Simulation summary

GGA-PBEsol gives RuRhAl2 in P4/mmm (1 + 1 superlattice) a mass density of 8.153 g/cm³, a mean NN distance of 2.565 Å, a cell parameter a of 2.973 Å, a unit-cell edge length c of 5.942 Å, a mean nearest-neighbour (NN) distance of ruthenium for a coordination number of 8 of 2.555 Å and a mean nearest-neighbour (NN) distance of rhodium for a coordination number of 8 of 2.594 Å.
Measurements on MgSe (Fm-3m) find a density of 4.2 g/cm³ (rock salt) and a = 5.46 Å (rock salt, 300 K, X-ray diffraction). GGA-PBEsol predicts that rock-salt MgSe in Fm-3m has a mass density of 4.242 g/cm³, a mean NN distance of 2.724 Å, a cell parameter a of 5.448 Å and a Se-site bond length averaged over the 6 nearest neighbours of 2.724 Å.
r²SCAN gives LaYCu$_{2}$O$_{4}$ in P2/m a mass density of 5.212 g/cm³, a mean NN distance of 1.943 Å, a cell parameter a of 6.061 Å, a cell parameter along the b axis of 3.681 Å, a unit-cell edge length c of 6.401 Å and a β angle of the conventional unit cell of 110.8 degrees.
Experiment gives WB2 (hexagonal) a density of 12.75 g/cm³. GGA-PBEsol predicts that WB$_{2}$ in R$\bar{3}$m has a mass density of 12.56 g/cm³, a mean NN distance of 1.931 Å, a cell parameter a of 2.999 Å, a unit-cell edge length c of 20.92 Å and a W-site bond length averaged over the 10 nearest neighbours of 2.335 Å.
GGA-PBEsol predicts that TiSiC$_{2}$ in P$\bar{4}$m2 has a mass density of 3.571 g/cm³, a mean NN distance of 1.936 Å, a cell parameter a of 3.177 Å, a unit-cell edge length c of 4.606 Å and a Ti-site bond length averaged over the 4 nearest neighbours of 2.018 Å.
GGA-PBEsol gives AlTaC$_{2}$ in R$\bar{3}$m a mass density of 9.331 g/cm³, a mean NN distance of 2.172 Å, a cell parameter a of 3.097 Å, a unit-cell edge length c of 14.90 Å and an Al-site bond length averaged over the 6 nearest neighbours of 2.167 Å.
Experimentally, unstrained ZnSe (cubic, F-43m) has a density of 5.26 g/cm³. GGA-PBEsol predicts that sphalerite ZnSe (-1% (001) biaxial strain) has a mass density of 5.418 g/cm³, a mean NN distance of 2.431 Å, a distance from zinc to the closest atom in its first coordination shell of 2.431 Å, a maximum first-shell bond length around zinc of 2.431 Å and a (001) out-of-plane strain of 1.188 %.
GGA-PBEsol predicts that TaW in Pm$\bar{3}$m has a mass density of 18.37 g/cm³, a mean NN distance of 2.777 Å, a mean nearest-neighbour (NN) distance of tungsten for a coordination number of 8 of 2.777 Å and a mean nearest-neighbour (NN) distance of tantalum for a coordination number of 8 of 2.777 Å.
GGA-PBEsol predicts that Cu$_{3}$Au in Fm$\bar{3}$m has a mass density of 12.48 g/cm³, a mean NN distance of 2.558 Å, a cell parameter a of 5.909 Å and a Cu-site bond length averaged over the 8 nearest neighbours of 2.558 Å.
Experimentally, YNi2Si2 (I4/mmm) has a = 3.955, c = 9.568 Å (powder, X-ray diffraction). GGA-PBEsol predicts that YNi$_{2}$Si$_{2}$ in I4/mmm has a mass density of 5.988 g/cm³, a mean NN distance of 2.428 Å, a cell parameter a of 3.925 Å, a unit-cell edge length c of 9.450 Å and an Y-site bond length averaged over the 18 nearest neighbours of 3.101 Å.
In experiments on Pd3Ti (Pm-3m), a = 3.82 Å (diffraction). GGA-PBEsol gives L12 Pd3Ti in Pm-3m a mass density of 10.55 g/cm³, a mean NN distance of 2.734 Å, a cell parameter a of 3.866 Å and a Ti-site bond length averaged over the 12 nearest neighbours of 2.734 Å.
As measured, CoAs (Pnma) has a density of 8.22 g/cm³ (300 K). GGA-PBEsol gives CoAs in P63/mmc a mass density of 8.404 g/cm³, a mean NN distance of 2.376 Å, a cell parameter a of 3.513 Å, a unit-cell edge length c of 4.949 Å and a Co-site bond length averaged over the 8 nearest neighbours of 2.401 Å.
r²SCAN predicts that KICl2 in R-3m has a mass density of 3.041 g/cm³, a mean NN distance of 2.781 Å, a cell parameter a of 5.940 Å, a unit-cell edge length c of 12.70 Å and a K-site bond length averaged over the 8 nearest neighbours of 3.542 Å.
Experiment gives K2Te (Fm-3m) a density of 2.52 g/cm³ (fluorite, pycnometric) and a = 8.15 Å (fluorite, X-ray diffraction). GGA-PBEsol predicts that K2Te in Fm-3m has a mass density of 2.602 g/cm³, a mean NN distance of 3.494 Å, a cell parameter a of 8.069 Å and a K-site bond length averaged over the 4 nearest neighbours of 3.494 Å.
In the lab, unstrained Au (Fm-3m) shows a density of 19.3 g/cm³ (pure). GGA-PBEsol gives Au in Fm$\bar{3}$m (+2% (001) biaxial strain) a mass density of 19.15 g/cm³, a mean NN distance of 2.866 Å, a distance from gold to the closest atom in its first coordination shell of 2.866 Å, a maximum first-shell bond length around gold of 2.944 Å and a (001) out-of-plane strain of -3.455 %.
Measurements on YRh (Pm-3m) find a = 3.41 Å (CsCl type, 298 K). GGA-PBEsol gives B2 YRh in Pm-3m a mass density of 8.224 g/cm³, a mean NN distance of 2.930 Å, a cell parameter a of 3.383 Å and a Rh-site bond length averaged over the 8 nearest neighbours of 2.930 Å.